Computed values

[LDA] InSn (Pm-3m), Ge substituting for In, 1 in 16 (remark: doubtful): density of states within about 0.4 eV of the Fermi level = 0.428 states/eV per atom
[GGA-PBEsol] RuFe (Pm-3m): magnetic moment = 1.49 μB per atom
[PW91] face-centered cubic Au, (110) slab, 8.7 Å film: calculated band gap = 0.00 eV; vs measured: bulk Au (Fm-3m): band gap = 0 eV (a metal, no gap)
[HSE06@PBE] Zn2CdTe3 (I-4m2), (100) slab, 11.0 Å film: electron affinity = 3.28 eV